DFT (r2SCAN) predicts that cubic strontium titanate has a mean atomic volume of 11.9 Å3/atom. In experiments on it, the volume is 11.91 Å³/atom (diffraction).